Calculated properties

Compound	Space group	System	measured	Method	Result
Ca3Ba2As2O2	I4/mmm, no. 139	-	-	DFT-PBEsol	lowest q = 0 optical phonon frequency ν_opt (minus sign if imaginary) 48.45 cm⁻¹
Sn3Se2Te	P-3m1, no. 164	(0001) plane strained biaxially by +1.5%	-	SevenNet-0 (machine-learned potential)	lowest q = 0 optical phonon frequency ν_opt (minus sign if imaginary) -47.38 cm⁻¹
HfW5CN5	P3m1, no. 156	-	-	PET-OMAD-S (machine-learned potential)	E_form -0.25 eV atom⁻¹
ScAl4BN6	P3m1	at 1.5 GPa	-	DFT-PBEsol	volume 10.3 Å3/atom
SnSi3C4	P-43m	-3.6% uniaxial strain along [111]	-	DFT (LDA)	lowest q = 0 optical phonon frequency ν_opt (minus sign if imaginary) 222.0 cm⁻¹; mean electronic dielectric constant ε∞ 7.859; n∞ (orientational average) 2.804
Cs6OBr4	R-3c, no. 167	lattice parameters set to Cs6OCl4 values	-	DFT-PBE	calculated energy gap 1.96 eV
Be2MgAs2	P-3m1, no. 164	-	-	DFT-PBEsol	static k value 18.6
TiZrHf2S8	P2/m, no. 10	-	-	PBE+D3(BJ)	bulk elastic modulus 40 GPa
wurtzite gallium monoarsenide	-	-	GaAs (F-43m): Young's modulus = 116 GPa; GaAs (phase not stated): hole mass = 0.082 m_e (4 K); GaAs (zincblende, F-43m): shear modulus = 48.8 GPa (isotropic polycrystal average)	DFT-r2SCAN	hole effective mass mh* harmonically averaged over directions 0.137 m₀; isotropic shear modulus μ (Hill approximation) 46.73 GPa; polycrystalline Young's modulus (Hill) 115.5 GPa; C11 140.5 GPa; C12 46.01 GPa
Zr3La4O12	R-3, no. 148	(0001) plane strained biaxially by +1%	-	SCAN	CBM effective mass 1.70 m₀
NbZr2HfN4	R3m, no. 160	-	-	DFT-PBEsol	cell parameter a 3.180 Å; c lattice constant 31.09 Å; mass density 9.329 g/cm³; ⟨dNN⟩ 2.233 Å; shortest bond length from Nb to its first coordination sphere 2.214 Å; d_max from Nb to its first coordination shell 2.242 Å
Cu2SiO3	Cmc21, no. 36	-	-	SevenNet-l3i5 (machine-learned potential)	lowest q = 0 optical phonon frequency ν_opt (minus sign if imaginary) 58.08 cm⁻¹
AlIn2PSb2	C2/m, no. 12	-	-	DFT-PBE	shortest bond length from In to its first coordination sphere 2.751 Å; d_max from In to its first coordination shell 3.140 Å
Ga2BP3	Imm2	-	-	DFT-PBEsol	volume 16.9 Å3/atom
wurtzite aluminium antimonide	P63mc, no. 186	-2.25% [0001] uniaxial strain	unstrained AlSb (F-43m): volume = 28.86 Å³/atom (diffraction)	revPBE+D3(BJ)	volume 28.1 Å3/atom
AgNaB2Se4	I422, no. 97	P = 2 GPa	-	PBE+D3(BJ)	calculated minimum direct band gap 1.240 eV